{"formula": "PbN3I", "sg": "P2_1/m", "xc": "HSE06", "average volume per atom [Å3/atom]": 21.6}
{"formula": "AlSb (aluminium antimonide)", "sg": "Cmcm", "xc": "PBEsol", "average volume per atom [Å3/atom]": 22.9, "experiment": "AlSb (F-43m): volume = 28.86 Å³/atom (diffraction)"}
{"formula": "C6H9N3S2", "sg": "P2_1", "case": "-3% biaxial strain parallel to (001)", "xc": "HSE06+D3(BJ)", "remark": "doubtful: the cell isn't fully relaxed", "average volume per atom [Å3/atom]": 11.1}
{"formula": "Ta2Se", "sg": "P4/nmm", "case": "-3% biaxial strain in the (001) plane", "xc": "r2SCAN+D3(BJ)", "average volume per atom [Å3/atom]": 18.1, "experiment": "unstrained Ta2Se (P4/nmm): volume = 18.67 Å³/atom (diffraction)"}
{"formula": "MnFeF6", "sg": "R-3", "xc": "MACE-MPA-0 (machine-learned potential)", "remark": "not the ground state", "average volume per atom [Å3/atom]": 15.2}
{"formula": "Sr2CoGe", "sg": "R3m", "xc": "PBEsol+SOC", "average volume per atom [Å3/atom]": 29.8}
{"formula": "Cd2Al2S2Se3", "sg": "P-3m1", "xc": "rev-vdW-DF2", "average volume per atom [Å3/atom]": 23.5}
{"formula": "SrO2", "sg": "C2/c", "xc": "PBEsol", "average volume per atom [Å3/atom]": 14.8, "experiment": "SrO2 (I4/mmm): volume = 13.76 Å³/atom (diffraction)"}
{"formula": "CdSb2", "sg": "I4_122", "xc": "TPSS", "average volume per atom [Å3/atom]": 32.0}
{"formula": "RuFeCoGa", "sg": "F-43m", "xc": "HISS", "average volume per atom [Å3/atom]": 12.7}
{"formula": "B20 CrGe", "sg": "P213", "case": "-2% biaxial strain in the (001) plane", "xc": "rSCAN", "remark": "doubtful", "average volume per atom [Å3/atom]": 13.5}
{"formula": "SnO2 (stannic oxide)", "sg": "Fd-3m", "xc": "PBEsol", "average volume per atom [Å3/atom]": 14.9, "experiment": "SnO2 (P42/mnm): volume = 11.97 Å³/atom (diffraction)"}
{"formula": "Ti5Co3", "sg": "P4/mmm", "case": "under 12 GPa pressure", "xc": "r²SCAN", "average volume per atom [Å3/atom]": 13.2}
{"formula": "Pd3Co", "sg": "P63/mmc", "xc": "PBEsol", "average volume per atom [Å3/atom]": 13.7}
{"formula": "Fe3Ir4Si", "sg": "I4/mmm", "xc": "HSE06", "average volume per atom [Å3/atom]": 13.4}
{"formula": "double perovskite strontium aluminum niobate", "case": "-3% biaxial strain parallel to (001)", "xc": "r²SCAN", "average volume per atom [Å3/atom]": 11.4}
{"formula": "Ti3Ru3IrPt2Sn3", "sg": "Imm2", "xc": "r²SCAN", "average volume per atom [Å3/atom]": 15.8}
{"formula": "SmIn2O4Cl", "sg": "P4/mmm", "xc": "SOGGA", "average volume per atom [Å3/atom]": 15.2}
{"formula": "Sc3In3Sb2Te4", "sg": "P-1", "xc": "PET-OMat-S (machine-learned potential)", "average volume per atom [Å3/atom]": 29.7}
{"formula": "NbCoGe", "sg": "Pnma", "case": "+1.5% strain applied along the [001] axis", "xc": "PBEsol", "average volume per atom [Å3/atom]": 13.8}
{"formula": "SnSeO5", "sg": "C2/c", "case": "at 1.5 GPa", "xc": "r²SCAN", "average volume per atom [Å3/atom]": 14.0}
{"formula": "In2Ge", "sg": "Fm-3m", "xc": "SCAN", "average volume per atom [Å3/atom]": 26.1}
{"formula": "Ag7Tl", "sg": "Fm-3m", "xc": "SevenNet-0 (machine-learned potential)", "average volume per atom [Å3/atom]": 19.1}
{"formula": "CePtSi", "sg": "P6_3/mmc", "xc": "SevenNet-0 (machine-learned potential)", "average volume per atom [Å3/atom]": 20.7}